crystal	symmetry	system	experiment	functional	result
trigonal tantalum niobium nitride TaNbN₂	P3̄m1	under +2.25% shear between [11̄00] and [0001]	-	GGA-PBEsol	mean distance to the nearest neighbour 2.172 Å; shortest distance from Ta to its first shell of neighbours 2.175 Å; longest distance from Ta to its first shell of neighbours 2.211 Å
hexagonal Co₄GeSn	P6̄m2	-	-	optB86b-vdW	density of states within about 0.2 eV of the Fermi level 1.408 states/eV per atom; spin polarisation near the Fermi level -48.87 %; largest spin moment on one atom 0.810 μB
orthorhombic AlB₃N₃P	Pmm2	under 1.5 GPa	-	HSE06@PBE	computed smallest direct gap 2.180 eV
monoclinic Hg₃Bi₂S₂Cl₈	C2/m	-	band gap = 3.26 eV (optical measurement)	DFT-LDA	computed band gap 2.57 eV
berlinite (aluminium phosphate)	-	under 15 GPa	-	GGA-PBEsol	mean electron mass 0.46 m_e
hexagonal hafnium monosilicide (HfSi)	P6₃/mmc	under 6 GPa	HfSi (Pnma) at ambient pressure: volume = 16.97 Å³/atom (diffraction)	PET-OMat-S (machine-learned potential)	volume 19.1 Å³/atom
orthorhombic Cu₆AlGa intermetallic	Pmm2	-	-	PET-OMAD-S (machine-learned potential)	shear modulus (Hill average) 48.71 GPa; Young's modulus (Hill average) 130.2 GPa
MgCdPb2O4	I4mm	+1.6% biaxial strain in the (001) plane, other dimensions held	-	r²SCAN+rVV10	hole mass (harmonic mean over directions) 1.021 m_e; energy relative to the unstrained cell 4.639 meV/atom; mean in-plane stress, positive in tension 2.562 GPa